Calculated properties

rhombohedral Al4C3 (R-3m, no. 166)
functional: r²SCAN
volume: 11.4 Å³/atom
observed: volume = 11.42 Å³/atom (diffraction)